Calculated properties

B2NP (Cmm2), at 6 GPa by GFN1-xTB (tight binding) → mean atomic volume 10.9 Å³ per atom
8H-zinc(II) sulfide (#186), (0001) biaxial strain, ε = -1% by SevenNet-l3i5 (machine-learned potential) → mean atomic volume 20.0 Å³ per atom; vs measured: unstrained ZnS (8-layer polytype, P63mc): volume 19.71 Å³/atom (diffraction)
anatase titania (#141), at p = 10 GPa by GGA-PBE → mean atomic volume 11.1 Å³ per atom; vs measured: TiO2 (I41/amd) at ambient pressure: volume 11.36 Å³/atom (diffraction)
ordered NiGe₀.₅Si₀.₅ (#31), +3% strain applied along the [100] axis by PET-OMat-S (machine-learned potential) → mean atomic volume 12.9 Å³ per atom
Mn₃SeO₆ (#146) by GGA-PBEsol → mean atomic volume 10.7 Å³ per atom
barium manganese arsenide (#139), FM ordering by GGA-PBE → mean atomic volume 20.5 Å³ per atom
BaCaTi₂O₆ (#225), (110) biaxial strain, ε = +1% by PET-OMAD-S (machine-learned potential) → mean atomic volume 12.1 Å³ per atom
zinc blende aluminum arsenide (#216) by GGA-PBE → mean atomic volume 23.6 Å³ per atom; vs measured: volume 22.67 Å³/atom (diffraction)
Li₄MnNi₃O₈ (#166) by PBE+U → mean atomic volume 8.8 Å³ per atom
antifluorite lithium selenide by PBE+D2 → mean atomic volume 17.9 Å³ per atom; vs measured: volume 18.05 Å³/atom (diffraction)
AuIn₂ (#225) by AM05 → mean atomic volume 23.4 Å³ per atom; vs measured: volume 22.91 Å³/atom (diffraction)
Pb2BiNbO6 (Amm2), -1% uniaxial strain along [001] by CHGNet 0.3.0 (machine-learned potential) → mean atomic volume 18.4 Å³ per atom